Calculated properties

Formula  Space group  System  Functional  Remark  Result  observed
SrSc2Pt3  Pnma, no. 62  -  r²SCAN  -  bulk modulus 96 GPa  -
Rh3Pb2Sb  P6/mmm  -  r²SCAN  -  net magnetic moment 0.0 μB/atom  -
TiTaMo(310)  C2/m, no. 12  -  r²SCAN  -  work function 4.7 eV  -
LiMnO(PO4)  P-1, no. 2  -  r²SCAN+U  -  bulk modulus 119 GPa  -
β-zirconium nitride bromide  -  -  r²SCAN+rVV10  -  volume 19 Å³/atom  ZrNBr (Pmmn): volume 21.37 Å³/atom (diffraction)
VAu4  I4/m, no. 87  double counting: fixed, kelvin: 600  r²SCAN+DMFT at 600 K with a fixed double counting, paramagnetic  -  paramagnet's gap by DMFT 0.0 eV; paramagnet's largest lasting local moment along one axis by DMFT 2.56 μB; largest instantaneous local moment along one axis by DMFT 2.94 μB  -
RuRh16Pt7  Cm, no. 8  -  r²SCAN  -  calculated band gap 0.0 eV  -
Ti2ReIn(331)  Fm-3m, no. 225  -  r²SCAN  -  work function 4.3 eV  -
Sc3O  P6322, no. 182  -  PBEsol  -  density 3.63 g/cm³; energy above competing phases 48 meV/atom; states at Fermi level 1.44 per eV per atom  -
Sr2Zn5Ga3  P-4m2, no. 115  -  r²SCAN  -  mean energy of a set of vacancies 1.06 eV  -
Hf7TaO16  P1, no. 1  -  r²SCAN  the magnetic order is undecided  net magnetic moment 0.0 μB/atom  -
Hf4C3O(201)  Cmmm, no. 65  -  r²SCAN  -  adsorption energy of H by r2SCAN -0.22 eV; adsorption energy of N by r2SCAN -0.35 eV; adsorption energy of H less that of N by r2SCAN 0.13 eV  -